Calculated properties

compound	symmetry	case	experimental value	method	remark	result
Mg2Cd2HgTe5	R3m, No. 160	-	-	DFT (LDA)	-	cell volume per atom 33 Å^3/atom
CdHg5Se3Te3	P3m1	-	-	Stillinger-Weber (force field)	-	cell volume per atom 31 Å^3/atom
GaB2NP2	P3m1, No. 156	-	-	DFT-r2SCAN	-	electron effective mass 0.24 m_e
Ti3C	Immm, No. 71	-	-	DFT-HSE06	-	theoretical E_gap 0.0 eV
MgCu2Ga	P4/mmm, No. 123	+2.4% shear strain between [100] and [001]	-	DFT-PBEsol	-	DOS near E_F (about ±0.2 eV) 0.272 states/eV per atom; mean magnitude of the group velocity on the Fermi surface 10.65 10⁵ m/s; energy difference ΔE with respect to the unstrained lattice 1.594 meV per atom; shearing stress 1.545 GPa
LaGeTaO6	P-31c, No. 163	-	-	DD-r²SCANH	-	theoretical E_g (direct) 6.361 eV
BaCaPdGa	R3m	-	-	r²SCAN+SOC	doubtful	mean magnitude of the group velocity on the Fermi surface 3.010 10⁵ m/s
CuGaI4	I-4, No. 82	-	-	DFT-r2SCAN	-	lowest zone-centre optic mode frequency (negative when imaginary) 38.66 cm^-1
ReMo2Se2Te4	P-6m2	-	-	rVV10	-	formation energy -0.1 eV per atom
FrRbAg2Te2	C2/m	-	-	HSEsol	-	theoretical E_gap 1.2 eV
GaAl2PAs2	I-4m2, No. 119	+2% uniaxial strain along [001]	-	DD-r²SCANH	-	theoretical E_gap 2.1 eV
MgCdTe2	R3m	-3% uniaxial strain along [0001], other dimensions held	-	PET-OMAD-S (machine-learned potential)	-	energy difference ΔE with respect to the unstrained lattice 5.648 meV per atom; applied uniaxial stress (σ > 0 for tension) -1.807 GPa
SrCaY2Au4Zn4	C2/m	-	-	DFT-PBEsol	-	DOS near E_F (about ±0.4 eV) 0.621 states/eV per atom; G_Hill 23.41 GPa; VRH-averaged elastic modulus E 62.88 GPa; max. Γ phonon freq. (computed cell) 193.2 cm^-1; enthalpy of mixing ΔH_mix from the P-3m1 end members SrYAu2Zn2 and CaYAu2Zn2 4.633 meV per atom; Voigt-Reuss-Hill Poisson ratio ν_VRH 0.343
Ba2GaSbO6	Fm-3m, No. 225	-	-	AK13	-	theoretical E_g (direct) 1.147 eV
IrNi2InB	P4/mmm, No. 123	-	-	DFT-HSE06	without LO-TO splitting	top zone-centre optical mode 701 cm^-1
RbLuO2	P6_3/mmc, No. 194	-	-	DFT-PBEsol	-	G_Hill 54.06 GPa; VRH-averaged elastic modulus E 135.6 GPa; c11 200.9 GPa; c12 55.80 GPa; c13 36.68 GPa
CsRbLi2Zn2O4	C222, No. 21	+2% uniaxial strain along [001]	-	DFT-PBEsol	-	theoretical E_gap 2.3 eV
SrInO6I	P312	-	-	B3LYP	-	theoretical E_gap 4.1 eV
Fr5HBr4	I4/m	-	-	DFT-PBEsol	-	cell volume per atom 47 Å^3/atom
CaMgAsBr	P4/nmm	-	-	optB88-vdW	-	formation energy -1.4 eV per atom
TlSrSCl	R3m, No. 160	on the lattice of KSrSCl	-	DFT-r2SCAN	-	theoretical E_gap 2.8 eV
Co2HfSi2	I4/mmm	-	-	DFT (LDA)	-	formation energy -0.9 eV per atom
indium sulphide (In2S3)	C2/c, No. 15	-	In2S3 (I41/amd): formation enthalpy = -360 kJ/mol (298 K, thermochemical tables)	DFT-HSE06	doubtful: it includes the strain energy of another functional's geometry	formation energy -0.6 eV per atom
TaMoW6	P4/mmm, No. 123	-	-	DFT-PBEsol	-	formation energy -0.1 eV per atom
Pd2GeSi	Pmc2_1, No. 26	-	-	DFT-PBEsol	-	lowest zone-centre optic mode frequency (negative when imaginary) 93.25 cm^-1; λ_ep 0.299; 300 K electron mean free path 10.75 nm
dhcp palladium	-	+0.8% uniaxial strain along [11-20]	-	MEAM (force field)	without LO-TO splitting	top zone-centre optical mode 195 cm^-1
Li2CaOSe	P4/mmm	-	-	SevenNet-l3i5 (machine-learned potential)	-	c44 32.15 GPa; Voigt-Reuss-Hill Poisson ratio ν_VRH 0.249; longitudinal sound velocity v_l (polycrystalline) 5.902 km s⁻¹; polycrystalline transverse sound velocity 3.411 km s⁻¹; Debye characteristic temperature from elastic data 449.2 K
double perovskite Ca2LaTaO6	-	-	-	DFT-HSE06	-	theoretical E_gap 5.5 eV
YScAu2Ga2	P-3m1, No. 164	-	-	DFT-r2SCAN	-	ρ_0λ along c 16.87 10⁻¹⁶ Ω m²
CdZn3SeTeS2	Pmm2	-	-	DFT-HSE06	-	formation energy -0.8 eV per atom
KNaIn2IBr3	Pm	-	-	DFT-r2SCAN	-	cell volume per atom 36 Å^3/atom
HgZn2SSe2	P3m1, No. 156	-	-	DFT-r2SCAN	-	cell volume per atom 24 Å^3/atom